Al$_{3}$As$_{2}$Sb in I-4m2, at 2 GPa / HSE06 / atomic volume 24.2 Å3/atom
Mn$_{3}$GaN (manganese gallium nitride) in P4/mmm / PBEsol (remark: not the ground state; doubtful: the cells may be in different spin or electronic states, so their differences needn't come from the stated change) / atomic volume 10.4 Å3/atom [measured: Mn3GaN (Pm-3m): volume 11.85 Å³/atom (diffraction)]
intermetallic RuNi$_{2}$Cu in P-6m2, -0.5% isotropic strain within the (11-20) plane / r2SCAN / atomic volume 11.6 Å3/atom
hafnium tin selenide (Hf$_{5}$SnSe$_{12}$) in F222 / SG4 / atomic volume 24.9 Å3/atom